Measurements on GaN (P63mc) find a longitudinal speed of sound of 7.8 km/s (from the single-crystal elastic constants), a transverse speed of sound of 4.44 km/s (from the single-crystal elastic constants) and a Debye temperature of 653 K (single crystal, from elastic constants, average of measured single-crystal elastic constants). Measurements on GaN (wurtzite, P63mc) find a Poisson's ratio of 0.23. Calculations on rock-salt GaN with HSEsol+SOC yield a Voigt-Reuss-Hill Poisson ratio ν_VRH of 0.229, a longitudinal wave velocity of the polycrystalline aggregate of 8.093 km/s, a transverse elastic wave velocity in the polycrystal of 4.796 km/s and a θD from elastic constants of 756.9 K. With GGA-PBEsol, we obtain for BeCu3S4 [#215] a Voigt-Reuss-Hill Poisson ratio ν_VRH of 0.354, a longitudinal wave velocity of the polycrystalline aggregate of 5.719 km/s, a transverse elastic wave velocity in the polycrystal of 2.715 km/s and a θD from elastic constants of 360.1 K. With HISS, we obtain for TiRhCoCd [F-43m] a Voigt-Reuss-Hill Poisson ratio ν_VRH of 0.299, a longitudinal wave velocity of the polycrystalline aggregate of 5.790 km/s, a transverse elastic wave velocity in the polycrystal of 3.098 km/s and a θD from elastic constants of 425.8 K. Calculations on Hf4S [#221] with GGA-PBEsol yield a Voigt-Reuss-Hill Poisson ratio ν_VRH of 0.265, a longitudinal wave velocity of the polycrystalline aggregate of 4.510 km/s, a transverse elastic wave velocity in the polycrystal of 2.549 km/s and a θD from elastic constants of 305.0 K. With HISS, we obtain for Pb4Po3Te [Pm-3m] a Voigt-Reuss-Hill Poisson ratio ν_VRH of 0.241, a longitudinal wave velocity of the polycrystalline aggregate of 2.921 km/s, a transverse elastic wave velocity in the polycrystal of 1.707 km/s and a θD from elastic constants of 170.9 K. With r²SCAN, we obtain for TlVN2 [Fd-3m] a Voigt-Reuss-Hill Poisson ratio ν_VRH of 0.389, a longitudinal wave velocity of the polycrystalline aggregate of 4.836 km/s, a transverse elastic wave velocity in the polycrystal of 2.064 km/s and a θD from elastic constants of 268.2 K. With DFT-LDA, we obtain for CTe2 [#64] (at 4 GPa) (remark: doubtful) a Voigt-Reuss-Hill Poisson ratio ν_VRH of 0.262. Calculations on BaSrScRuO6 [#216] with HSE (remark: not the ground state) yield a Voigt-Reuss-Hill Poisson ratio ν_VRH of 0.252, a longitudinal wave velocity of the polycrystalline aggregate of 7.077 km/s, a transverse elastic wave velocity in the polycrystal of 4.076 km/s and a θD from elastic constants of 573.2 K. In the lab, ZnSe (F-43m) shows a Poisson's ratio of 0.29, a longitudinal speed of sound of 4.27 km/s (298 K), a transverse speed of sound of 2.46 km/s and a Debye temperature of 273 K. Calculations on zinc-blende ZnSe with GGA-PBEsol yield a Voigt-Reuss-Hill Poisson ratio ν_VRH of 0.308, a longitudinal wave velocity of the polycrystalline aggregate of 4.407 km/s, a transverse elastic wave velocity in the polycrystal of 2.321 km/s and a θD from elastic constants of 274.0 K. Calculations on ZnTiBr6 [#225] with vdW-DF yield a Voigt-Reuss-Hill Poisson ratio ν_VRH of 0.338, a longitudinal wave velocity of the polycrystalline aggregate of 3.536 km/s, a transverse elastic wave velocity in the polycrystal of 1.749 km/s and a θD from elastic constants of 176.2 K. With GGA-PBEsol, we obtain for CoRu7 [#225] a Voigt-Reuss-Hill Poisson ratio ν_VRH of 0.242, a longitudinal wave velocity of the polycrystalline aggregate of 7.064 km/s, a transverse elastic wave velocity in the polycrystal of 4.121 km/s and a θD from elastic constants of 578.7 K. Calculations on ZrIr3Ga2 [P4/mmm] (at 5 GPa) with GGA-PBEsol yield a Voigt-Reuss-Hill Poisson ratio ν_VRH of 0.333, a longitudinal wave velocity of the polycrystalline aggregate of 5.046 km/s, a transverse elastic wave velocity in the polycrystal of 2.524 km/s and a θD from elastic constants of 345.2 K.